{"formula": "LaYCu4Si4", "sg": "Cmmm", "xc": "r²SCAN", "D(E) averaged from about 0.4 eV below to about 0.4 eV above EF [states/eV per atom]": 0.239, "arithmetic mean of the Voigt and Reuss shear moduli [GPa]": 77.15, "VRH Young's modulus [GPa]": 190.2, "energy relative to the composition-weighted average of YCu2Si2 and LaCu2Si2 in their I4/mmm forms [meV per atom]": 10.68, "Voigt-Reuss-Hill Poisson ratio ν_VRH": 0.233, "longitudinal sound speed in the polycrystalline material [km s⁻¹]": 6.051}
{"formula": "monoclinic In5GeSeS3", "sg": "Cm, no. 8", "xc": "GGA-PBEsol", "volume per atom [Å³ per atom]": 22.3}
{"formula": "Sn2SSe3", "sg": "Cm", "case": "sheet, 1 layer", "xc": "HISS", "remark": "doubtful", "conduction band minimum below the vacuum level [eV]": 5.07}
{"formula": "hexagonal NbNi3 intermetallic", "sg": "P63/mmc, no. 194", "observed": "NbNi3 (Pmmn): formation enthalpy = -127.2 kJ/mol (powder, calorimetry)", "xc": "SevenNet-l3i5 (machine-learned potential)", "E_form [eV per atom]": -0.28}